Computed values

crystal, symmetry, system, functional, remark, result, experiment
orthorhombic AlCo3Ti2, "Cmmm, no. 65", -, r2SCAN meta-GGA, -, lattice parameter along the a axis 4.147 angstrom; unit cell dimension b 12.44 angstrom; lattice parameter c 2.950 angstrom; ρ 6.534 g/cc; mean nearest-neighbour distance 2.526 angstrom, -
gamma′-Co3Ta, -, under uniaxial strain of -3% in the [111] direction, r2SCAN meta-GGA, -, lattice parameter along the a axis 3.584 angstrom; ρ 12.91 g/cc; mean nearest-neighbour distance 2.503 angstrom; minimum first-shell distance around Ta 2.503 angstrom; maximum distance from Ta to its first-shell neighbors 2.566 angstrom; avg. transverse strain ε_T 0.715 %, "unstrained Co3Ta (α, Cu3Au type, Pm-3m): density = 12.25 g/cm³ (X-ray density, metastable phase, X-ray diffraction); unstrained Co3Ta (Pm-3m): a = 3.67 Å (diffraction)"
monoclinic In4BaAs2, "C2/m, no. 12", -, r2SCAN meta-GGA, -, lattice parameter along the a axis 11.85 angstrom; unit cell dimension b 4.034 angstrom; lattice parameter c 9.204 angstrom; ρ 6.189 g/cc; mean nearest-neighbour distance 2.875 angstrom; lattice parameter β (conventional cell) 114.5 deg, -
orthorhombic In4NSb3, "I222, no. 23", -, DFT (PBEsol), -, lattice parameter along the a axis 3.333 angstrom; unit cell dimension b 7.675 angstrom; lattice parameter c 14.75 angstrom; ρ 7.382 g/cc; mean nearest-neighbour distance 2.518 angstrom; minimum first-shell distance around Sb 2.928 angstrom, -
monoclinic C2H6O6, "P21/c, no. 14", at a pressure of 1.5 GPa, HSE06+D3, doubtful: two programs disagree under rVV10, lattice parameter along the a axis 5.802 angstrom; unit cell dimension b 3.353 angstrom; ΔV/V_0 -5.659 %, "C2H6O6 (P21/c): a = 6.121, c = 11.89 Å (298 K, powder X-ray diffraction, on the paper's own axes)"
Si2GeSn, Pmm2, +3% biaxial strain in the (001) plane, r2SCAN meta-GGA, -, lattice parameter along the a axis 4.182 angstrom; unit cell dimension b 4.203 angstrom; lattice parameter c 5.665 angstrom; ρ 4.128 g/cc; mean nearest-neighbour distance 2.486 angstrom; minimum first-shell distance around Ge 2.473 angstrom, -
Sc3InN4, C2/c, -, r2SCAN meta-GGA, -, lattice parameter along the a axis 11.12 angstrom; unit cell dimension b 6.440 angstrom; lattice parameter c 5.579 angstrom; ρ 5.388 g/cc; mean nearest-neighbour distance 2.232 angstrom; lattice parameter β (conventional cell) 109.4 deg, -
rhombohedral PdPtIr3, "R3m, no. 160", at a pressure of 2.5 GPa, DFT (PBEsol), -, lattice parameter along the a axis 2.723 angstrom; lattice parameter c 33.22 angstrom; ρ 20.50 g/cc; mean nearest-neighbour distance 2.695 angstrom; Pd-site bond length averaged over the 12 nearest neighbours 2.723 angstrom, -
hexagonal Mo3ZrHf2N6, "P-62m, no. 189", -, r2SCAN meta-GGA, -, lattice parameter along the a axis 5.114 angstrom; lattice parameter c 5.820 angstrom; ρ 10.33 g/cc; mean nearest-neighbour distance 2.200 angstrom, -
orthorhombic C12H14Ru, "P212121, no. 19", at a pressure of 4.5 GPa, r2SCAN+D3(BJ), -, lattice parameter along the a axis 5.458 angstrom; unit cell dimension b 7.435 angstrom; lattice parameter c 18.70 angstrom; ρ 2.269 g/cc; mean nearest-neighbour distance 1.120 angstrom; minimum first-shell distance around H 1.077 angstrom, "C12H14Ru (P212121): a = 5.953, b = 7.958, c = 19.791 Å (single crystal, 100 K, single-crystal X-ray diffraction, on the paper's own axes)"
rhombohedral AlRh3Gd2, "R-3m, no. 166", -, DFT (PBEsol), -, lattice parameter along the a axis 5.581 angstrom; lattice parameter c 11.67 angstrom; ρ 10.29 g/cc; mean nearest-neighbour distance 2.641 angstrom; minimum first-shell distance around Rh 2.526 angstrom; maximum distance from Rh to its first-shell neighbors 3.175 angstrom, -
rhombohedral MgPb3Se4, "R-3m, no. 166", under uniaxial strain of +1.5% in the [1-100] direction, r2SCAN meta-GGA, -, lattice parameter along the a axis 4.274 angstrom; lattice parameter c 41.90 angstrom; ρ 7.298 g/cc; mean nearest-neighbour distance 2.969 angstrom; minimum first-shell distance around Pb 3.055 angstrom; maximum distance from Pb to its first-shell neighbors 3.100 angstrom, -
In4PAsBiSb, Pm, -, r2SCAN meta-GGA, -, lattice parameter along the a axis 7.765 angstrom; unit cell dimension b 4.467 angstrom; lattice parameter c 7.774 angstrom; ρ 5.861 g/cc; mean nearest-neighbour distance 2.685 angstrom; lattice parameter β (conventional cell) 109.7 deg, -
monoclinic Ga3InSe4Te2, "Cm, no. 8", -, r2SCAN meta-GGA, -, lattice parameter along the a axis 13.27 angstrom; unit cell dimension b 4.056 angstrom; lattice parameter c 11.87 angstrom; ρ 5.123 g/cc; mean nearest-neighbour distance 2.452 angstrom; lattice parameter β (conventional cell) 114.7 deg, -
tetragonal Pt3Cr, "I4/mmm, no. 139", FM, DFT (PBEsol), -, lattice parameter along the a axis 3.854 angstrom; lattice parameter c 15.46 angstrom; ρ 18.43 g/cc; mean nearest-neighbour distance 2.712 angstrom, -
tetragonal MnH2, "I4/mmm, no. 139", at a pressure of 15 GPa, DFT (PBEsol), not the ground state, lattice parameter along the a axis 2.754 angstrom; lattice parameter c 3.898 angstrom; ρ 6.398 g/cc; mean nearest-neighbour distance 1.687 angstrom; minimum first-shell distance around H 1.687 angstrom; maximum distance from H to its first-shell neighbors 1.687 angstrom, -